trigonal ThIrP (thorium iridium phosphide) (space group P3m1, No. 156) by r2SCAN meta-GGA => energy of formation -1.38 eV/atom
monoclinic ZrNbS6 (zirconium niobium sulfide) (space group Pm, No. 6) by r2SCAN+D4 => volume 20.2 Å³/atom
half-Heusler HfPtSn by r2SCAN, of the electrons alone => refractive index 3.840, birefringence 0.000
Mg2Pt2Sn (space group P3m1) by r2SCAN meta-GGA => net moment 0.00 μB/atom
tetragonal La2MoO6 (lanthanum molybdenum oxide) (space group I41/acd, No. 142) by r2SCAN meta-GGA => volume 15.0 Å³/atom; vs experiment: La2MoO6 (I-42m): volume = 14.85 Å³/atom (diffraction)
monoclinic SrPtP2 (strontium platinum phosphide) (space group P2/m, No. 10) by PET-OMAD, quasi-harmonic to first order (on a structure that the potential relaxed and DFT didn't) => mean linear thermal expansion at 300 K by a learned potential 11.3 10⁻⁶/K, mean linear thermal expansion from 300 to 1000 K by a learned potential 11.9 10⁻⁶/K, mean Grüneisen parameter at 300 K by a learned potential 1.24
trigonal MoTeSe (space group P-3m1, No. 164) by r2SCAN+D4 => density-of-states mass of the electrons 2.17 mₑ, electrons' least distance to the next band, among the states near their edge 0.45 eV, electron mass in the lightest direction 0.64 mₑ, electron mass in the heaviest direction 0.72 mₑ, electrons' distance to the next band at their edge 0.68 eV, density-of-states mass of the holes 1.78 mₑ
tetragonal LaN2 (lanthanum nitride) (space group I4/mmm, No. 139) by r2SCAN meta-GGA => energy of formation -0.96 eV/atom
trigonal Li2H (lithium hydride) (space group P-3m1, No. 164) by rev-vdW-DF2 => energy of formation -0.27 eV/atom
rhombohedral LuI3 (lutetium iodide) (space group R-3, No. 148) by r2SCAN meta-GGA => mean electron mass 1.10 m_e
orthorhombic FePSe (space group P21212, No. 18) by r2SCAN meta-GGA => net moment 0.00 μB/atom
trigonal Rb2PtH3At3 (space group P31m, No. 157) by r2SCAN, static, by perturbation theory => powder's static d 8.99 pm/V, static d for like polarisations in the best direction 18.07 pm/V
KCu2S2 (space group Pnnm) by rev-vdW-DF2 => density 3.34 g/cm³, energy above competing phases 69 meV/atom, states at Fermi level 0.45 per eV per atom
orthorhombic In2NbO5 (indium niobium oxide) (space group Pnma, No. 62) by r2SCAN meta-GGA (remark: the magnetic order is undecided) => largest atomic moment 0.24 μB, magnetisation 0.07 T, size of the spin polarisation at Fermi level 49 %, lead of parallel spins over the best other order 0.0 meV per magnetic atom
Ag3GaBr2Cl4 (space group P31m) by r2SCAN+D4 => energy of formation -0.80 eV/atom
CuBr-IV by HSE06 hybrid DFT => calculated band gap 2.49 eV; vs experiment: CuBr (F-43m): band gap = 3.08 eV (direct)
hexagonal CaGaSn intermetallic (space group P63/mmc, No. 194) by r2SCAN meta-GGA => volume 25.6 Å³/atom
monoclinic YBC (space group C2/m, No. 12) by r2SCAN meta-GGA => net moment 0.00 μB/atom
trigonal Ca2MgIn3 intermetallic (space group P3m1, No. 156), wavelength: 300, thickness: 10 by PBEsol, from the optical spectrum => plasma energy of the free electrons 3.57 eV
rhombohedral Na2Ca2NF3 (space group R-3m, No. 166) by r2SCAN meta-GGA => calculated band gap 1.70 eV
rhombohedral Ra2Cd6As5 (radium cadmium arsenide) (space group R-3m, No. 166) by r2SCAN+rVV10 => share of sunlight that a flat surface absorbs 63 %, plasmonic quality −ε1/ε2 at 1550 nm 0.00, reflectance at 1550 nm 50 %, transmittance of daylight through a film 10 nm thick 37 %, contrast of the reflectance between polarisations at 1550 nm 6 points, ratio of the second-greatest to the greatest of the three principal plasma energies 1
BaCuScSe3 (space group Cmcm) by r2SCAN meta-GGA => density 5.53 g/cm³, energy above competing phases -56 meV/atom, cohesive energy 4.66 eV/atom
cubic Y4PdIn12 intermetallic (space group Im-3m, No. 229) by r2SCAN meta-GGA => density 7.46 g/cm³, energy above competing phases 34 meV/atom, cohesive energy 3.44 eV/atom, states at Fermi level 0.22 per eV per atom
trigonal KNaSO4 (space group P3m1, No. 156) by r2SCAN+rVV10 => volume 13.5 Å³/atom; vs experiment: volume = 13.96 Å³/atom (diffraction)
CaHSeI (space group Pnma) by G0W0 from r2SCAN (with r2SCAN's spin-orbit coupling added) => calculated least direct gap by G0W0 with spin-orbit coupling 5.75 eV, calculated excess of the least direct gap over the band gap by G0W0 with spin-orbit coupling 0.00 eV
orthorhombic La2O2S (space group Amm2, No. 38) by an independent-particle absorption spectrum (r2SCAN, shifted to G0W0's gap) => spread of the onset of absorption between polarisations 0.40 eV, calculated height of the onset of absorption above the band gap 0.58 eV
orthorhombic Y2Ru intermetallic (space group Pnma, No. 62) by r2SCAN meta-GGA => energy of formation -0.28 eV/atom
monoclinic Li2ClF3 (space group C2/m, No. 12) by DD-r2SCANH => excess of the least direct gap over the band gap by DD-r2SCANH 0.01 eV
NaIn3Se3 (space group Pnnm) by r2SCAN+rVV10 => energy of formation -0.76 eV/atom
RbPbBr3 (space group P4/mbm) by r2SCAN+rVV10 => calculated band gap 2.17 eV
orthorhombic Cs2TiS3 (cesium titanium sulfide) (space group Cmcm, No. 63) by r2SCAN+rVV10 => density 3.70 g/cm³, energy above competing phases -78 meV/atom, cohesive energy 4.28 eV/atom
monoclinic HgSb4Se7 (space group C2/m, No. 12) by HSE06 with spin-orbit coupling => calculated band gap 0.52 eV